Computed values

Formula & Space group & System & Method & Volume per atom [Å³ per atom] & experimental value \\
\hline
cubic TiNi$_4$Au & No. 216 & at 7.5 GPa & GGA-PBEsol & 11.7 & - \\
c-BN & - & +2% (111) biaxial strain & DFT-LDA & 6.0 & unstrained BN (F-43m): volume 5.91 Å³/atom (diffraction) \\
cubic Ti$_3$Te & No. 223 & +2% uniaxial strain parallel to [001] & r2SCAN+SOC & 17.6 & - \\
rhombohedral InGa$_4$Al$_2$Sb$_7$ & No. 160 & -1.5% (0001) biaxial strain & GGA-PBEsol & 29.0 & - \\
Al5B2P2As5 & R3m & +1% biaxial strain in the (0001) plane & GGA-PBEsol & 19.8 & - \\
cubic Pt$_3$In$_7$ & No. 229 & - & r2SCAN meta-GGA & 21.5 & volume 20.95 Å³/atom (293 K, diffraction) \\
orthorhombic HgZn$_4$S$_3$Se$_2$ & No. 44 & -1.2% (100) biaxial strain & r2SCAN meta-GGA & 21.7 & - \\
C7F9N & Fdd2 & - & rVV10 & 12.4 & - \\
tetragonal YRh$_2$B$_2$C & No. 139 & at 5 GPa & r2SCAN meta-GGA & 12.0 & - \\
hexagonal Sc$_3$NiCu$_2$Al$_3$ & No. 189 & - & GGA-PBEsol & 16.0 & - \\
cubic Y$_2$MnS$_4$ & No. 227 & +3% uniaxial strain parallel to [001] & GGA-PBEsol & 23.5 & - \\
monoclinic O$_2$BrF & No. 9 & at 3 GPa & HSE06+D3 & 14.6 & - \\